First-principles data

## Ga2 In1 N4 Y1 (Pmm2)
PET-OMat-S+D3(BJ) (machine-learned potential) results
cell volume per atom: 11.6 Å^3/atom

## Ag2 Co1 Ni3 Sn2 (Pm)
DFT-PBEsol results
net magnetic moment μ: 0.20 Bohr magnetons per atom

## cubic CsPbBr3 (Pm-3m), +0.8% uniaxial strain along [111]
DFT-r2SCAN results
calculated bandgap: 2.05 eV

## N3 Nb1 Ta1 V1 (Pm), -2.4% biaxial strain parallel to (100)
DFT-r2SCAN results
maximum first-shell bond length around niobium: 2.188 Å
lattice strain perpendicular to the (100) planes: 1.373 %

## Ba2 O6 Ti1 Zr1 (Pmm2), -1.5% biaxial strain parallel to (001)
AM05 results
CBM effective mass: 0.67 m_e

## Cu2 O4 Zn1 (I4$_{1}$/amd), -1% biaxial strain parallel to (100)
MACE-MPA-0+D3(BJ) (machine-learned potential) results
strain energy per atom: 1.176 meV per atom
mean in-plane stress (negative in compression): -1.658 GPa

## As1 B2 Ga1 N2 (Cm), +2.4% biaxial strain in (001), no Poisson relaxation
DFT (LDA) results
calculated smallest valence-to-conduction band gap at the same k-point: 1.007 eV

## rock-salt scandium monoselenide
LDA+SOC results
remark: without LO-TO splitting
ω$_{max}$(Γ): 257 1/cm

## Mo2 N3 W1 (P$\bar{3}$m1)
SevenNet-0 (machine-learned potential) results
cell volume per atom: 10.3 Å^3/atom

## O6 Pb1 Sr1 Zr2 (I$\bar{4}$2m), +1.5% biaxial strain parallel to (001)
DFT-PBE results
remark: doubtful
CBM effective mass: 0.50 m_e

## Sr2HfTiO6 (Fm-3m)
DFT (LDA) results
remark: doubtful: it includes the strain energy of another functional's geometry
ΔE (vs. Amm2 phase): -13.68 meV per atom

## TaBiSb2O10 (Pm)
DFT-PBE results
Sb-site bond length averaged over the 2 nearest neighbours: 1.948 Å

## Al2 N1 P1 (R3m), +3% biaxial strain parallel to (0001)
DFT-PBEsol results
lattice constant a: 3.549 Å
unit-cell parameter c: 17.20 Å
theoretical density: 2.628 g cm⁻³
average nearest-neighbor distance ⟨d$_{NN}$⟩: 2.046 Å
shortest Al nearest-neighbour distance: 1.899 Å
maximum first-shell bond length around aluminum: 2.108 Å

## Cl4 Pb1 Sn1 (R$\bar{3}$m)
rev-vdW-DF2 results
theoretical density: 4.311 g cm⁻³
average nearest-neighbor distance ⟨d$_{NN}$⟩: 2.900 Å
lattice constant a: 4.332 Å
unit-cell parameter c: 33.26 Å
Cl-site bond length averaged over the 3 nearest neighbours: 2.900 Å

## Al1 Ga1 Lu2 O6 (Cm)
SevenNet-0 (machine-learned potential) results
lowest zone-centre optic mode frequency (negative when imaginary): 79.35 1/cm

## PtNi3 (P2/m)
DFT-PBE results
Ni-site bond length averaged over the 14 nearest neighbours: 2.709 Å

## Ge1 O6 Si2 (C222), ε_[100] = -1%, uniaxial
PBEsol+D3 results
remark: doubtful
reciprocal of the direction-averaged inverse hole effective mass: 2.507 m_e

## hexagonal Gd2O3 (P-3m1), +1.6% uniaxial strain along [0001]
DFT-PBE results
strain averaged over the two transverse directions: -0.392 %

## C1 Cr1 N1 Ti1 (Cm), -2.4% biaxial strain parallel to (001)
MACE-MPA-0 (machine-learned potential) results
strain energy per atom: 13.47 meV per atom
mean in-plane stress (negative in compression): -10.88 GPa

## ThCr2Si2-type Ba122, +2% biaxial strain parallel to (001)
DFT-PBEsol results
lattice strain perpendicular to the (001) planes: -2.634 %

## yttrium indium oxide (YInO$_{3}$) (R32)
AM05 results
remark: doubtful
reciprocal of the direction-averaged inverse hole effective mass: 1.950 m_e

## Nb2AgCu3 (P3m1)
SevenNet-0 (machine-learned potential) results
Voigt–Reuss–Hill shear modulus: 15.05 GPa
Hill Young's modulus E$_{H}$: 43.25 GPa
stiffness matrix element C11: 122.9 GPa
stiffness matrix element C12: 119.3 GPa
stiffness matrix element C13: 82.62 GPa
stiffness matrix element C33: 212.2 GPa

## NbNO (I41md), +3% biaxial strain in the (001) plane
HSE06@PBE results
calculated bandgap: 2.29 eV
experiment: NbNO (P21/c): optical gap = 2.1 eV (at an unstated temperature, on a film)

## titanium arsenide (TiAs) (Fm$\bar{3}$m)
DFT (LDA) results
incompressibility: 136 GPa

## Y5Si3H (P63/mcm)
DFT-r2SCAN results
density of electronic states g(E) within roughly 0.4 eV on either side of the Fermi level: 0.489 states/eV per atom

## tausonite (strontium titanate), +2.4% biaxial strain parallel to (110)
rigid-ion Morse (force field) results
strain energy per atom: 14.55 meV per atom
mean in-plane stress (negative in compression): 7.747 GPa

## S2 Se1 Te3 Zn6 (P31m)
DFT-HSE06 results
calculated smallest valence-to-conduction band gap at the same k-point: 1.283 eV

## Cd1 O2 Sn1 (P4mm)
DFT-PBEsol results
CBM effective mass: 0.36 m_e

## Ag2 Ni1 Sn1 (P4/nmm), +3% biaxial strain parallel to (110)
DFT-PBEsol results
lattice constant a: 4.151 Å
unit-cell parameter c: 7.712 Å
theoretical density: 9.842 g cm⁻³
average nearest-neighbor distance ⟨d$_{NN}$⟩: 2.703 Å
shortest Ni nearest-neighbour distance: 2.616 Å
maximum first-shell bond length around nickel: 3.025 Å

## Sn2Se3Te (P3m1)
rSCAN results
density of electronic states g(E) within roughly 0.2 eV on either side of the Fermi level: 0.486 states/eV per atom

## N8 Sn5 Zr1 (F$\bar{4}$3m)
PET-OMAD-S (machine-learned potential) results
remark: without LO-TO splitting
ω$_{max}$(Γ): 775 1/cm

## AgBiSe2 (P3m1)
DFT-PBEsol results
cell volume per atom: 30.3 Å^3/atom
experiment: AgBiSe2 (R-3m): volume = 24.77 Å³/atom (diffraction)